Compound	Space group	experimental value	Theory	Remark	Result
MnFePd$_2$	#65	-	r2SCAN	-	bulk elastic modulus 154 GPa
SrTaSO7	P-1	-	r2SCAN	-	mass per unit volume 4.73 g/cm3; formation energy with respect to competing phases 65 meV per atom; cohesive energy per atom 5.73 eV per atom
Cu2PdGeO5	P2/m	-	r2SCAN	the magnetic order is undecided	largest atom-resolved magnetic moment 0.63 μ_B; μ_0M_s 0.00 T; spin polarization ratio at the Fermi energy (absolute value) 10 %; energy gain of the FM state over the most stable alternative spin configuration -22 meV per magnetic atom
LiBaBi	#194	-	r2SCAN+rVV10	-	mass per unit volume 5.92 g/cm3; cohesive energy per atom 3.16 eV per atom
Y$_2$PtSe$_4$	#86	-	r2SCAN+rVV10	-	formation energy per atom -1.61 eV per atom
CsRbCu4F12	I-4m2	-	r2SCAN+rVV10	-	bulk elastic modulus 68 GPa
TiIr$_2$O$_6$	#14	-	r2SCAN	-	mean atomic volume 10.6 A^3/atom
TaV$_2$C$_2$	#12	-	r2SCAN	-	magnetization M 0.00 Bohr magnetons per atom
Zn$_2$ZrO$_4$	#7	-	r2SCAN	-	calculated electronic band gap 1.81 eV
Sc$_2$Ge	#189	-	r2SCAN	-	formation energy per atom -0.78 eV per atom
barium titanium borate (BaTi(BO$_3$)$_2$)	#176	BaTi(BO3)2 (R-3): volume = 11.92 Å³/atom (diffraction)	r2SCAN+rVV10	-	mean atomic volume 11.9 A^3/atom
Nd$_2$TiVO$_6$	#87	-	r2SCAN	-	formation energy per atom -3.35 eV per atom
perovskite potassium magnesium hydride	-	-	r2SCAN	-	bulk elastic modulus 38 GPa
WRe4OsC3	P-6m2	-	HSE06	-	calculated electronic band gap 0.00 eV
Cu$_2$ReCl$_6$	#147	-	HSE06	-	calculated direct gap E$_g$^dir 2.28 eV
CrGe2O6	P42/mnm	-	r2SCAN+U	-	current spin polarization along the optimal direction 0.00 %; maximum altermagnetic splitting ΔE$_{max}$ 0.00 eV; average altermagnetic spin splitting 0.000 eV; E(lowest non-altermagnetic order) − E(lowest altermagnetic order) -8.0 meV per magnetic atom
Sr$_2$RhO$_5$	#33	-	HSE06	-	calculated direct gap E$_g$^dir 1.61 eV
Mn$_4$O$_5$(OH)$_3$	#1	-	r2SCAN+U	-	formation energy per atom -1.69 eV per atom
LaO(O$_2$)	#63	-	r2SCAN	-	mass per unit volume 5.76 g/cm3; formation energy with respect to competing phases 59 meV per atom; cohesive energy per atom 5.42 eV per atom
Ga$_5$AlAs$_6$	#185	-	HSE06	-	calculated electronic band gap 1.51 eV
TmCrGe	I4/mmm	-	r2SCAN	-	formation energy per atom -0.63 eV per atom
Na2Pb	Cmcm	-	the learned potential PET-MAD, at its own relaxed structure and not DFT's	-	MLIP-relaxed volume 27.90 A^3/atom; formation energy from a machine learning potential at its own optimized geometries -0.262 eV per atom; MLIP energy above competing phases (MLIP-relaxed structures) -13 meV per atom
Zn$_2$CrO$_4$	#227	-	r2SCAN+U	-	bulk elastic modulus 191 GPa
CoHfSnO$_6$	#102	-	r2SCAN+U+rVV10	-	magnetization M 0.00 Bohr magnetons per atom
Ni3Pd13	Amm2	-	r2SCAN	-	magnetization M 0.46 Bohr magnetons per atom
SiNCl	#29	-	r2SCAN	-	shear modulus G 24 GPa; Young's modulus of elasticity 56 GPa
ZrNiAg$_2$	#51	-	r2SCAN	-	mean atomic volume 16.8 A^3/atom
Co$_2$O$_2$(TeO$_3$)	#15	-	r2SCAN+rVV10	-	calculated direct gap E$_g$^dir 0.75 eV
Y$_4$B$_3$	#63	-	r2SCAN	the magnetic order is undecided	largest atom-resolved magnetic moment 0.08 μ_B; μ_0M_s 0.02 T; spin polarization ratio at the Fermi energy (absolute value) 5 %
Cs$_2$NbVS$_5$	#8	-	r2SCAN	-	bulk elastic modulus 26 GPa
Nb$_6$C	#12	-	r2SCAN	-	mean atomic volume 16.4 A^3/atom
Ti$_2$In$_2$N	#166	-	r2SCAN	-	formation energy per atom -0.93 eV per atom